DFT results

When HZO (space group P4̄m2, #115) (+2% [110] uniaxial strain) is calculated with DFT (PBE), the V/N is 11.6 Å³ per atom.

We ran PET-OMat-S (machine-learned potential) on Au₂MnLi (space group Fm3̄m, #225) (at a pressure of 2 GPa) and found that its V/N is 15.5 Å³ per atom.

We ran DFT (PBE) on LaNbO4 (space group P-4m2) and found that its V/N is 12.8 Å³ per atom. Experimentally, LaNbO4 (C2/c) has a volume of 13.95 Å³/atom (diffraction).

When MoHfLi₂O₆ (space group R3, #146) is calculated with DFT (PBE), the V/N is 10.9 Å³ per atom.

We ran DFT (PBEsol) on WCeSr₂S₆ (space group P4/mmm, #123) (at a pressure of 2 GPa) and found that its V/N is 23.8 Å³ per atom.

When Co2Cu2InTl (space group P-6m2) is calculated with DFT (PBE), the V/N is 15.1 Å³ per atom.

We ran DFT (PBE) on Al₃Ga₂InN₆ (space group P3m1, #156) (-2.4% equibiaxial strain in (101̄0)) and found that its V/N is 11.5 Å³ per atom.

When ZrW₃N₄ (space group P3m1, #156) is calculated with DFT (PBE), the V/N is 12.7 Å³ per atom.

We ran RPBE on AuIn₃P₄ (space group Pmmm, #47) and found that its V/N is 22.7 Å³ per atom.

We ran DFT (r2SCAN) on Sc3In3AlN7 (space group Cm) (+1% biaxial strain in the (001) plane) and found that its V/N is 11.7 Å³ per atom.

We ran DFT (r2SCAN) on rutile titania (space group P4₂/mnm, #136) and found that its V/N is 10.4 Å³ per atom. As measured, it has a volume of 10.40 Å³/atom (diffraction).

We ran DFT-LDA on CuMn₅Se₆ (space group R3̄, #148) (remark: not the ground state) and found that its V/N is 16.8 Å³ per atom.

When PbInAg₆ (space group P4/mmm, #123) is calculated with PET-OMAD-S (machine-learned potential), the V/N is 18.5 Å³ per atom.

We ran PBE+U on LaCrSeO6 (space group P-31c) and found that its V/N is 12.9 Å³ per atom.

We ran MACE-MPA-0 (machine-learned potential) on Al₂AgNi (space group R3m, #160) (-1.5% equibiaxial strain in (0001)) and found that its V/N is 14.8 Å³ per atom.

When trigonal tellurium (-1% [112̄0] uniaxial strain) is calculated with PBE+D3(BJ), the V/N is 31.9 Å³ per atom. In the lab, unstrained Te (P3121) shows a volume of 34.00 Å³/atom (diffraction).